Simulation summary

## w-BN in P63mc, -1.5% biaxial strain in the (0001) plane
B3PW91 results
computed band gap Eg: 6.90 eV
measured: unstrained BN (phase not stated): band gap = 6.4 eV (300 K, indirect)

## cubic Sr₂MgWO₆ (strontium magnesium tungstate) in Fm3̄m, (001) plane strained biaxially by +3.6%
PET-MAD-S 1.6 (machine-learned potential) results
V/N: 13.0 A^3/atom

## orthorhombic Ir₂CoPtAl₄ in Cmmm
DFT-PBEsol results
DOS within ~0.2 eV of EF: 0.373 states/eV per atom
spin polarisation near the Fermi level: 1.92 %
maximum spin magnetic moment on a single atom: 0.768 Bohr magnetons

## orthorhombic MgCl₂ (magnesium chloride) in Pnnm
vdW-DF-C09 results
lowest optical phonon frequency at Γ (imaginary shown as negative): 90.53 cm^-1

## cubic Ge₃N₄ (germanium nitride) in I4̄3d
DFT-PBE results
remark: without LO-TO splitting
ω_max(Γ): 808 cm^-1
measured: Ge3N4 (Fd-3m): highest zone-centre phonon = 854 cm⁻¹ (polycrystal, Raman)

## cubic Ge₅C₃ in P4̄3m
DFT-PBE results
V/N: 14.9 A^3/atom

## Mg3PSb in P3m1, at 2 GPa
DFT-PBEsol results
V/N: 21.7 A^3/atom

## rhombohedral Li₂TaNbO₆ in R3, (0001) plane strained biaxially by +0.8%
DFT-r2SCAN results
directional harmonic mean hole mass ⟨1/mh*⟩⁻¹: 1.968 m₀

## orthorhombic HfWTi₂O₈ in C222
revPBE results
remark: doubtful: it includes the strain energy of another functional's geometry
formation energy from the elements: -2.67 eV/atom

## Ru (ruthenium), (101̄0) plane strained biaxially by -1.5%
DFT-PBEsol results
DOS within ~0.2 eV of EF: 0.778 states/eV per atom
mean carrier speed at the Fermi energy: 6.876 10⁵ m/s

## trigonal La₂YLuO₆ in P3m1
DFT-PBE results
a-axis length: 3.798 Å
c-axis lattice parameter: 12.06 Å
density: 7.029 g/cc
average nearest-neighbor distance: 2.316 Å
minimum first-shell coordination distance d_min of O: 2.180 Å
distance from O to its farthest first-shell neighbor: 3.125 Å

## trigonal MgGeN₂ (magnesium germanium nitride) in P3m1, (0001) plane strained biaxially by -1.5%
PBE0 results
computed band gap Eg: 2.24 eV
measured: MgGeN2 (Pna21): band gap = 4.28 eV (film, optical transmittance)

## Sn2CdHgTe4 in Cm
PET-OMat-S (machine-learned potential) results
Hill shear modulus: 8.16 GPa
E_VRH: 20.91 GPa
Voigt-Reuss-Hill Poisson ratio ν_VRH: 0.282
polycrystalline P-wave velocity: 2.046 km/s
shear sound speed (polycrystalline): 1.128 km/s
Debye temperature from elastic constants: 115.1 K

## YAl3 in Fm-3m
PW91 results
remark: doubtful
mean carrier speed at the Fermi energy: 7.381 10⁵ m/s

## rhombohedral TiCu in R3̄m
EAM (force field) results
remark: doubtful: it relaxed to a cell whose proportions differ from the given one's by over 8%
bulk elastic modulus: 90 GPa

## monoclinic Si₄C in Cm, (0001) plane strained biaxially by +0.5%
Tersoff (force field) results
V/N: 15.8 A^3/atom